DFT results

- In7Ga24AlN32 [P-43m, cubic]: r2SCANh atomic volume 12.1 Å³/atom
- Hg4CdTeSe4 [I-4, tetragonal]: hybrid DFT (HSE06) atomic volume 30.5 Å³/atom
- LaFe9Ga4C [I4/mcm, tetragonal]: DFT (r2SCAN) atomic volume 13.8 Å³/atom
- Cu2GaAlS4 [I-4, tetragonal]: DFT (r2SCAN) atomic volume 18.5 Å³/atom
- CuZr3(P2O7)4 [P1, triclinic]: DFT (r2SCAN) atomic volume 14.0 Å³/atom
- NaCl-type DyS: DFT (r2SCAN) atomic volume 20.8 Å³/atom
- Y16VMo15O48 [P-1, triclinic]: r2SCAN+U atomic volume 12.3 Å³/atom
- InGa7N8 [Cm]: r2SCAN+rVV10 atomic volume 11.8 Å³/atom
- Hf2Al3C4 [P63/mmc, hexagonal]: DFT (r2SCAN) atomic volume 11.7 Å³/atom
- cadmium ferrite (CdFe2O4): r2SCAN+U+rVV10 atomic volume 11.8 Å³/atom
- V4W5Mo2 [C2/m, monoclinic]: DFT (r2SCAN) atomic volume 14.9 Å³/atom
- Ca13Al14 [C2/m, monoclinic]: DFT (r2SCAN) atomic volume 25.8 Å³/atom
- Zn2V2O7 [P-1]: DFT (r2SCAN) atomic volume 12.3 Å³/atom; vs measured: Zn2V2O7 (C2/m): volume = 12.71 Å³/atom (diffraction)
- MgCd7In16Br32 [C2/m]: HSEsol atomic volume 31.8 Å³/atom
- Dy2ThGa4 [Immm, orthorhombic]: DFT (r2SCAN) atomic volume 23.1 Å³/atom
- rock-salt SrTe: DFT (r2SCAN) atomic volume 37.7 Å³/atom
- antiperovskite Sc3InC [Pm-3m]: r2SCAN+rVV10 atomic volume 18.6 Å³/atom
- YRh2Sn [I4/mmm, tetragonal]: DFT (r2SCAN) atomic volume 18.0 Å³/atom
- Pu2O2Te [I4/mmm, tetragonal]: DFT (r2SCAN) atomic volume 20.3 Å³/atom
- NaAg7B24O40 [P1]: r2SCANh atomic volume 9.2 Å³/atom
- AgInW2O8 [P2/c, monoclinic]: hybrid DFT (HSE06) atomic volume 12.8 Å³/atom; vs measured: volume = 12.95 Å³/atom (diffraction)
- ordered Mg1.5Cd1.5Rh [R3m, rhombohedral]: DFT (r2SCAN) atomic volume 17.3 Å³/atom
- VFeSi [Ima2], no spin: DFT (r2SCAN) atomic volume 11.8 Å³/atom
- Y15NiSe16S16 [P1]: DFT (r2SCAN) atomic volume 24.5 Å³/atom
- Mg7HgGa16Te16Se16 [C2, monoclinic]: HSEsol atomic volume 28.1 Å³/atom
- BiSc15In32O72 [P3]: DFT (r2SCAN) atomic volume 12.5 Å³/atom
- TaCoB [Pmmn, orthorhombic]: DFT (r2SCAN) atomic volume 10.8 Å³/atom
- InSbSe [P21/m]: r2SCAN+rVV10 atomic volume 29.2 Å³/atom
- Y2NiZn [Fm-3m, cubic]: DFT (r2SCAN) atomic volume 20.8 Å³/atom
- Ba7RhTa16O48 [P-31m]: DFT-PBEsol atomic volume 15.0 Å³/atom
- Cu2ZnSnSe2S2 [Fmm2, orthorhombic]: DFT (r2SCAN) atomic volume 21.4 Å³/atom
- Cu2MgIn2S5 [I-42d]: DFT (r2SCAN) atomic volume 21.4 Å³/atom